Simulation summary

When TiTaNbC3 in P-3m1 is calculated with DFT (PBEsol), the cell volume per atom is 10.6 Å3/atom.
We ran rVV10 on W2SSe3 in No. 156 (-0.75% strain applied along the [1-100] axis) and found that its cell volume per atom is 20.4 Å3/atom.
When TaCoAl in No. 65 is calculated with MACE-MPA-0 (machine-learned potential), the cell volume per atom is 14.3 Å3/atom.
When ZrTa2Mo3C6 in No. 10 (+2.4% biaxial strain parallel to (001)) is calculated with DFT (PBEsol), the cell volume per atom is 11.1 Å3/atom.
We ran DFT (LDA) on GeSiO4 in No. 65 and found that its cell volume per atom is 8.4 Å3/atom.
When GaTaCGe in No. 156 is calculated with DFT (PBE), the cell volume per atom is 17.5 Å3/atom.
We ran DFT (PBE) on CdNiO2 in P3m1 and found that its cell volume per atom is 14.1 Å3/atom.
We ran DFT (PBEsol) on TiWTa2 in C2/m (C2/m order with 44% unlike pairs) and found that its cell volume per atom is 16.7 Å3/atom.
When Ga4Se3Te3 in No. 12 is calculated with rev-vdW-DF2, the cell volume per atom is 24.4 Å3/atom.
When TiTaMo4 in No. 38 (+1.6% strain applied along the [001] axis) is calculated with EAM (force field), the cell volume per atom is 16.3 Å3/atom.
We ran DFT (PBEsol) on SbNbO4 in Cmmm and found that its cell volume per atom is 13.3 Å3/atom. In experiments on SbNbO4 (Pna21), the volume is 13.47 Å³/atom (diffraction).
When antiperovskite Co3InN is calculated with DFT (PBE), the cell volume per atom is 11.4 Å3/atom.
We ran PET-MAD-S 1.6 (machine-learned potential) on cubic CaSnO3 and found that its cell volume per atom is 13.0 Å3/atom. Measurements on CaSnO3 (Pm-3m) find a volume of 10.97 Å³/atom (diffraction).
When TaWO4 in No. 187 is calculated with rVV10, the cell volume per atom is 12.2 Å3/atom.
We ran PET-OMAD-S (machine-learned potential) on La2CdPb in No. 38 and found that its cell volume per atom is 31.7 Å3/atom.
We ran SevenNet-0 (machine-learned potential) on MgFe2O4 in No. 141 (+2.4% biaxial strain parallel to (100)) and found that its cell volume per atom is 11.5 Å3/atom. In the lab, unstrained MgFe2O4 (P4122) shows a volume of 9.98 Å³/atom (diffraction).
When WSSe in No. 160 is calculated with PBE+D3(BJ), the cell volume per atom is 18.6 Å3/atom.
When skutterudite-type NiSb3 (-0.5% biaxial strain parallel to (110)) is calculated with MACE-MPA-0 (machine-learned potential), the cell volume per atom is 24.6 Å3/atom.
We ran DFT (PBE) on Cd2BeS2Se in No. 156 and found that its cell volume per atom is 23.1 Å3/atom.
We ran GFN1-xTB (tight binding) on Mo3VS8 in No. 25 (remark: doubtful: it relaxed to a cell whose proportions differ from the given one's by over 8%) and found that its cell volume per atom is 17.2 Å3/atom.
When hexagonal BN (+0.75% biaxial strain parallel to (0001)) is calculated with DFT (LDA), the cell volume per atom is 8.9 Å3/atom. When unstrained BN (P63/mmc) is measured, the volume is 9.04 Å³/atom (diffraction).
We ran PET-OMat-S (machine-learned potential) on TiRuNiPt in No. 99 and found that its cell volume per atom is 14.0 Å3/atom.
We ran DFT (PBE) on Na2TaNbO6 in R3 and found that its cell volume per atom is 12.3 Å3/atom.
We ran DFT (PBEsol) on ZrTiO4 in No. 119 and found that its cell volume per atom is 12.8 Å3/atom.